Simulation summary

NbCrPt6 (P4/mmm) by DFT-PBEsol → net magnetic moment μ 0.43 μB per atom
Co3Fe (Pm-3m, no. 221) by DFT-r2SCAN → net magnetic moment μ 2.03 μB per atom
GaCo3 (Pm-3m, no. 221), ε_biax = +2% in the (001) plane by PBEsol+SOC → net magnetic moment μ 0.98 μB per atom
PdCo (Pnma, no. 62) by DFT-r2SCAN → net magnetic moment μ 1.18 μB per atom [measured: PdCo (alloy, Fm-3m): saturation moment per atom 1.165 μB (magnetic induction)]
MoPbF6 (P312, no. 149), +1.5% strain applied along the [0001] axis by DFT-HSE06 → net magnetic moment μ 0.25 μB per atom
VZnInF6 (P312, no. 149), AFM, alternating (0001) planes by DFT-r2SCAN → net magnetic moment μ 0.00 μB per atom
Mn2KH7 (Cmmm, no. 65) by DFT-HSE06 → net magnetic moment μ 0.80 μB per atom
Cr3Ti2Zr2N7 (R3m, no. 160) by DFT-PBEsol → net magnetic moment μ 0.47 μB per atom
Ag3Rh3Co6Al4 (Cm) by DFT-HSE06 → net magnetic moment μ 0.72 μB per atom
NiMn2O8 (P-3, no. 147), magnetic ordering: 120° spiral by DFT-HSE06 → net magnetic moment μ 0.00 μB per atom
Fe4Ge (I4/m, no. 87), UUD spin structure by DFT-HSE06 → net magnetic moment μ 0.68 μB per atom
MnNaPO5 (P-1, no. 2), shear strain of +4.5% between the [001] and [010] directions by mBJ → net magnetic moment μ 0.00 μB per atom
B20 MnGe, +1.5% strain applied along the [001] axis by DFT (LDA) → net magnetic moment μ 1.00 μB per atom [measured: unstrained MnGe (cubic B20 (FeSi type), P213): saturation moment per atom 1 μB (ceramic, high-field magnetisation)]
Fe5BGe2 (I4/mcm, no. 140) by DFT-r2SCAN → net magnetic moment μ 1.40 μB per atom
SnU (R-3m, no. 166) by OFR2 → net magnetic moment μ 1.09 μB per atom
ZnV2CrN (P4/mmm, no. 123), in the unit cell of CrFe2ZnN by DFT (LDA) → net magnetic moment μ 0.00 μB per atom
RuKF2Cl2 (P4/mmm, no. 123) by DFT-r2SCAN → net magnetic moment μ 0.17 μB per atom
Fe4C3O (R-3m, no. 166) by DFT-PBEsol → net magnetic moment μ 0.37 μB per atom
L12 Pd3Fe (Pm-3m, no. 221) by DFT (LDA) → net magnetic moment μ 1.05 μB per atom [measured: saturation moment per atom 1.09 μB (experimental moment per formula unit)]
FeLa2LiO6 (R-3, no. 148), uniaxially strained by +1.5% along [0001], zero transverse strain by DFT-HSE06 (remark: not the ground state) → net magnetic moment μ 0.30 μB per atom
CuCoAs (P4/nmm, no. 129) by DFT (LDA) → net magnetic moment μ 0.00 μB per atom
MoF3 (Pm-3m, no. 221) by DFT-PBEsol → net magnetic moment μ 0.75 μB per atom
Na2MnSnTe4 (P-4) by DD-PBE0 → net magnetic moment μ 0.00 μB per atom
Rh2MnSi (Fm-3m, no. 225) by TPSS → net magnetic moment μ 1.19 μB per atom
CrMgF5 (C2/c, no. 15), all spins aligned parallel by DFT-PBEsol → net magnetic moment μ 0.43 μB per atom
Co7Ru (Pmmm, no. 47) by DFT-PBEsol → net magnetic moment μ 1.35 μB per atom
CoNiPd2 (P-6m2) by DFT-PBEsol → net magnetic moment μ 0.82 μB per atom
Ti3GeO (Pm-3m, no. 221), in the unit cell of Ti3PbO by DFT (LDA) → net magnetic moment μ 0.19 μB per atom
Mn5B2 (C2/c, no. 15), +1% strain applied along the [010] axis by DFT-PBEsol → net magnetic moment μ 0.25 μB per atom
PtNiCo8Ir2 (C2, no. 5) by DFT-PBEsol → net magnetic moment μ 1.18 μB per atom
CoRh3Ru4 (Pm, no. 6) by DFT-PBEsol → net magnetic moment μ 0.21 μB per atom
CoIrLaO6 (P312, no. 149), at p = 4 GPa by optB88-vdW → net magnetic moment μ 0.27 μB per atom